DFT (r2SCAN) gives fcc gallium an average DOS within approximately ±0.2 eV of the Fermi level of 0.374 states/eV per atom and a relative total energy (Cmce phase taken as zero) of 134.2 meV/atom.
DFT (PBEsol) predicts that KLiN₂Sn [#115] (+1% biaxial strain in the (100) plane) has an effective mass of electrons of 0.19 m0.
Experiment gives Ta2O5 (Pmmm) a volume of 12.73 Å³/atom (diffraction). DFT (r2SCAN) gives tantala (Ta₂O₅) [#65] a cell volume per atom of 13.8 A^3/atom.
DFT (PBEsol) predicts that CoAuGa2Al2 [R-3m] has a theoretical E_gap of 0.00 eV.
DFT (PBE) predicts that Ir₃SeTe₅ [#8] (+0.8% biaxial strain in the (010) plane) has a unit-cell edge length a of 20.07 angstrom, a unit-cell edge length b of 4.000 angstrom, a cell length c of 5.404 angstrom, a crystallographic density Dx of 9.908 g cm⁻³, an average distance from each atom to its closest neighbor of 2.628 angstrom and a shortest center-to-vertex distance in the Ir coordination polyhedron of 2.566 angstrom.
DFT (PBE) predicts that Ga₂InO₆Sc [#8] (-1% biaxial strain in the (001) plane) has an effective mass of electrons of 0.27 m0.
rev-vdW-DF2 gives CaSnO3 [R-3] (+1% uniaxial strain along [0001], other dimensions held) a strain energy Es of 0.703 meV/atom and a uniaxial tensile stress (negative in compression) of 1.641 GPa.
SevenNet-l3i5 (machine-learned potential) gives TaNbC2 [P4/mmm] (-0.75% biaxial strain in the (110) plane) a strain energy Es of 2.957 meV/atom and an average in-plane normal stress (+ tensile, − compressive) of -5.669 GPa.
r²SCAN+rVV10 gives BiO₆Pb₂Ti [#225] (at 4 GPa) a cell volume per atom of 13.6 A^3/atom.
DFT (PBE) gives zinc-blende gallium bismuthide a cell volume per atom of 33.4 A^3/atom.
RPBE gives IrO₄Rh [#31] (+2.25% uniaxial strain along [100]) an average DOS within approximately ±0.4 eV of the Fermi level of 0.517 states/eV per atom.
r²SCAN+D3(BJ) gives HfVTi2O8 [Pmm2] a largest atomic spin magnetic moment of 0.856 μB.
In the lab, NaH (Fm-3m) shows a formation enthalpy of -13.6 kcal/mol (298 K). DFT-LDA gives rock-salt sodium hydride a ΔHf of -0.37 eV atom⁻¹.
In experiments on unstrained GaN (wurtzite, P63mc), the electron mass is 0.2 m_e (300 K). DFT (PBE) gives gallium(III) nitride (GaN) (-0.75% biaxial strain in the (0001) plane) an effective mass of electrons of 0.16 m0.
DFT (r2SCAN) predicts that KNbS₃ [#160] has a mh* (harmonic average over directions) of 0.659 m0.
DFT (PBE) predicts that ordered Ge₀.₃Si₀.₇ [#8] (-2.4% uniaxial strain along [010]) has a unit-cell edge length a of 20.45 angstrom, a unit-cell edge length b of 3.838 angstrom, a cell length c of 5.596 angstrom, a crystallographic density Dx of 3.259 g cm⁻³, an average distance from each atom to its closest neighbor of 2.378 angstrom and a shortest center-to-vertex distance in the Ge coordination polyhedron of 2.403 angstrom.
DFT (PBE) gives CdC6 [P6/mmm] (remark: doubtful: the gap is so narrow that the bands may be crossed or inverted) a theoretical Eg^dir of 0.061 eV.
MACE-MPA-0 (machine-learned potential) gives KLaHf2O6 [Fm-3m] a ΔHf of -3.37 eV atom⁻¹.
PET-OMat-S (machine-learned potential) gives B₃BaLiS₆ [#9] (+3% biaxial strain in the (001) plane, other dimensions held) a strain energy Es of 7.599 meV/atom and an average in-plane normal stress (+ tensile, − compressive) of 1.585 GPa.
DFT (PBEsol) gives HgZn3Te4 [P3m1] a theoretical E_gap of 0.38 eV.
PET-MAD-S 1.6 (machine-learned potential) gives MoP₄TaV₂ [#187] (-3% biaxial strain in the (0001) plane, other dimensions held) a strain energy Es of 32.81 meV/atom and an average in-plane normal stress (+ tensile, − compressive) of -13.41 GPa.
rev-vdW-DF2 gives BBiInN [#8] a theoretical E_gap of 0.00 eV.
DFT (PBEsol) gives InNb₂O₈Sc [#3] (+4.5% shear strain between [001] and [010]) an effective mass of electrons of 1.83 m0.
DFT (r2SCAN) predicts that O₆PbSrTiZr [#99] (remark: doubtful) has an effective mass of electrons of 0.81 m0.